DFT results

We ran DFT-r2SCAN on TiBaLi₂O₄ (I4̄2m) and found that its volume is 13 Å³ per atom.
When In₂AlMgSr₂ (Cm) is calculated with DFT-PBEsol, the volume is 28 Å³ per atom.
When Sn₂TiBa₃O₉ (P3̄m1) is calculated with rigid-ion Morse (force field), the volume is 14 Å³ per atom.
We ran optB88-vdW on AlIn₂Lu (P4/mmm) and found that its volume is 23 Å³ per atom.
We ran DFT-r2SCAN on Mo₅Ta₂Nb (I4/mmm) and found that its volume is 16 Å³ per atom.
We ran MACE-MPA-0 (machine-learned potential) on Cs2TlInBr4 (P2/m) and found that its volume is 44 Å³ per atom.
We ran BEEF-vdW on RuNi₅Nb₄Ti₂ (I4mm) and found that its volume is 14 Å³ per atom.
When ZrWS4 (Cm) is calculated with DFT (LDA), the volume is 18 Å³ per atom.
We ran DFT-HSE06 on CuCa₂O₃ (Immm) and found that its volume is 12 Å³ per atom. Experiment gives it a volume of 12.56 Å³/atom (diffraction).
We ran r2SCAN+SOC on Ti₂Hf₂CN₃ (P3m1) and found that its volume is 11 Å³ per atom.
When Te₄AsP₃Se₂ (Cm) is calculated with optPBE-vdW, the volume is 27 Å³ per atom.
We ran DFT-r2SCAN on GaAl₃Sr₂S₄Se₄ (Pm) and found that its volume is 25 Å³ per atom.
When CdPbTe₂ (Pmc2₁) is calculated with DFT (LDA), the volume is 37 Å³ per atom.
When CdAu₂I₄ (P4̄2m) is calculated with PET-OMat-S (machine-learned potential), the volume is 39 Å³ per atom.
When Ga₂GeSe (I4̄2d) (at 8 GPa) is calculated with DFT-r2SCAN, the volume is 21 Å³ per atom.
When Hg5Se2Te3 (R3m) is calculated with DFT-r2SCAN, the volume is 33 Å³ per atom.